{"compound": "chalcopyrite AgAlSe2", "space_group": "I-42d", "method": "OFR2", "lattice parameter a [Å]": 5.936, "unit cell dimension c [Å]": 10.938, "experiment": "a = 5.968, c = 10.77 Å (chalcopyrite, 298 K)"}
{"compound": "rock-salt SrTe", "space_group": "Fm-3m, no. 225", "method": "DFT (PBE)", "lattice parameter a [Å]": 6.721, "experiment": "a = 6.65 Å (rock salt)"}
{"compound": "Y5Pb3", "space_group": "P63/mcm", "method": "r2SCAN+D4", "lattice parameter a [Å]": 9.011, "unit cell dimension c [Å]": 6.638}
{"compound": "paramelaconite (Cu4O3)", "method": "BLYP", "lattice parameter a [Å]": 6.032, "unit cell dimension c [Å]": 9.926, "experiment": "a = 5.837, c = 9.932 Å"}